DFT results

monoclinic HfO2 (space group P21/c), -1.5% biaxial strain in the (100) plane, other dimensions held; PBE; ⟨d_NN⟩: 2.078 angstrom; shortest Hf–neighbor distance in the first coordination shell: 2.048 angstrom; maximum first-shell bond length around hafnium: 2.236 angstrom
Hf2Ti2VSi3 (space group Pm); PBE; unit cell dimension a: 5.210 angstrom; lattice parameter b: 3.704 angstrom; c lattice constant: 6.862 angstrom; volumetric mass density: 7.375 g cm⁻³; ⟨d_NN⟩: 2.548 angstrom; β (conventional cell): 91.64 °
SrBaPb2S6 (space group I-42m), at 1 GPa; PBEsol; relative volume change: -2.209 %
CaSrZr2O6 (space group #65); LDA (remark: doubtful: it includes the strain energy of another functional's geometry); ΔE (vs. Amm2 phase): -45.37 meV per atom
Pd3Nb2Se8 (space group Pbam), at 6 GPa; PBEsol (remark: doubtful: the gap is so narrow that the bands may be inverted); electron effective mass m*: 0.44 m₀
Nb3CN2 (space group #59), -3% biaxial strain in the (001) plane; WC; D(E) averaged from about 0.4 eV below to about 0.4 eV above E_F: 0.443 states/eV per atom
α-silicon nitride, -1% uniaxial strain along [11-20]; PBEsol; electron effective mass m*: 0.69 m₀; vs lab value: Si3N4 (amorphous): electron mass 0.5 m_e (film, approximate value)
YTaO4 (space group P21), -1% biaxial strain in the (001) plane; PBEsol; unit cell dimension a: 5.083 angstrom; lattice parameter b: 5.128 angstrom; c lattice constant: 5.383 angstrom; volumetric mass density: 7.963 g cm⁻³; ⟨d_NN⟩: 2.032 angstrom; shortest Ta–neighbor distance in the first coordination shell: 1.959 angstrom; vs lab value: unstrained YTaO4 (phase not stated): density 7.5 g/cm³ (Nb-activated phosphor)
AlB2-type YB2 (space group P6/mmm), -0.75% uniaxial strain along [1-100]; LDA; calculated band gap: 0.00 eV; vs lab value: unstrained YB2 (P6/mmm): band gap 0 eV (metallic, no gap)
zinc sulfide (space group #186), +1% biaxial strain in the (0001) plane; Stillinger-Weber (force field); cell volume per atom: 19.9 Å^3/atom; vs lab value: unstrained ZnS (16-layer polytype, P63mc): volume 19.78 Å³/atom (diffraction)
NaBiHf2O6 (space group #121); MACE-MPA-0+D3(BJ) (machine-learned potential); cell volume per atom: 13.2 Å^3/atom
bismuth tungstate (space group #64); PBEsol (remark: doubtful); hole effective mass (harmonic mean over directions): 1.599 m₀
WMoO6 (space group #38), +2.4% shear strain between [100] and [010]; HSE06@PBE; calculated smallest direct gap: 2.917 eV
LaLuB6C6 (space group #160); PBE+D3 (remark: doubtful: it includes the strain energy of another functional's geometry); ΔH_f: -0.06 eV atom⁻¹
TaW2MoS8 (space group #25); r2SCAN+D3(BJ); maximum first-shell bond length around tantalum: 2.450 angstrom
delafossite CuRhO2 (space group #166), -1.6% uniaxial strain along [1-100]; PBEsol (remark: doubtful); hole effective mass (harmonic mean over directions): 1.861 m₀
In5AlN3As3 (space group #8), +2.25% uniaxial strain along [010]; SevenNet-0 (machine-learned potential); cell volume per atom: 20.8 Å^3/atom
YAlN2 (space group P-4m2); HSE06@PBE; calculated smallest direct gap: 3.649 eV
rock-salt ScS (space group Fm-3m), +0.75% biaxial strain in the (110) plane; PET-OMAD-S (machine-learned potential) (remark: without LO-TO splitting); highest Γ-point phonon frequency: 332 cm⁻¹
β-MgPd3 (space group #221); PBE+SOC; calculated band gap: 0.00 eV
ZrTiSe4 (space group #115); PBEsol+U; cell volume per atom: 22.3 Å^3/atom; vs lab value: ZrTiSe4 (P2/m): volume 23.13 Å³/atom (diffraction)
InGaPSb (space group #160); PET-OMat-S (machine-learned potential); softest optical mode frequency at q = 0 (negative if unstable): 47.43 cm⁻¹
orthorhombic tridymite (silica) (space group #20); PBE; unit cell dimension a: 5.035 angstrom; lattice parameter b: 8.900 angstrom; c lattice constant: 8.384 angstrom; volumetric mass density: 2.125 g cm⁻³; ⟨d_NN⟩: 1.621 angstrom; shortest Si–neighbor distance in the first coordination shell: 1.616 angstrom; vs lab value: a = 5.034, b = 8.755, c = 8.212 Å (diffraction, on the paper's own axes), density 2.26 g/cm³ (α-tridymite)
TaVO5 (space group #6); MACE-MPA-0 (machine-learned potential); cell volume per atom: 13.2 Å^3/atom; vs lab value: TaVO5 (Pnma): volume 16.19 Å³/atom (diffraction)
ScAlP2 (space group #156); PBE; static dielectric constant κ: 12.6
TiSeTe, two-dimensional (2D) nanosheet; LDA; EA: 5.46 eV
In2GaAs3 (space group Imm2), +6.75% shear strain between [001] and [100]; PBE; strain energy: 14.52 meV per atom; shear stress τ: 2.516 GPa
Ga2AlP2N (space group #156); PBE0; calculated band gap: 0.52 eV
V3Pb4O13Se (space group #160); PBE+U; ΔH_f: -1.85 eV atom⁻¹
cubic perovskite lead metastannate; PET-OMat-S (machine-learned potential); softest optical mode frequency at q = 0 (negative if unstable): -114.1 cm⁻¹
MnFe2CoNi8 (space group #47); MACE-MPA-0 (machine-learned potential); cell volume per atom: 11.3 Å^3/atom
Eu3Pd6Sn5 (space group #59); PBE+U; largest single-site spin moment (m_max): 6.740 μ_B